Simulation summary

PBEsol run on RaAs2O6 [#162] finished: hole effective mass (harmonic mean over directions) = 2.125 m₀
PBEsol run on AgCNO [Pnnm] (remark: doubtful) finished: hole effective mass (harmonic mean over directions) = 1.448 m₀
TM run on calcium squarate [#141], under uniaxial strain of -1.6% in the [100] direction (remark: doubtful) finished: hole effective mass (harmonic mean over directions) = 3.078 m₀
GLLB-SC run on SnZrO3 [#38] finished: hole effective mass (harmonic mean over directions) = 0.668 m₀
mBEEF run on Mg6SSeTe4 [#156], [0001]–[11-20] shear strain: +3.38% finished: hole effective mass (harmonic mean over directions) = 0.659 m₀
WC run on Y2ScBiS6 [C2/m] (remark: doubtful) finished: hole effective mass (harmonic mean over directions) = 1.557 m₀
rev-vdW-DF2 run on 3R-WS2 [R3m], +1.5% shear strain between [1-100] and [11-20] finished: hole effective mass (harmonic mean over directions) = 0.678 m₀, strain-induced change in total energy = 1.184 meV per atom, shear stress = 1.411 GPa [expt.: WS2 (single-layer 2H, P63/mmc): hole mass 0.45 m_e (monolayer, doped, 85 K, ARPES)]
r²SCAN+rVV10 run on tritin tetraoxide [#14], under uniaxial strain of -1.5% in the [001] direction finished: hole effective mass (harmonic mean over directions) = 2.869 m₀, strain-induced change in total energy = 1.063 meV per atom, σ (uniaxial, tension positive) = -1.335 GPa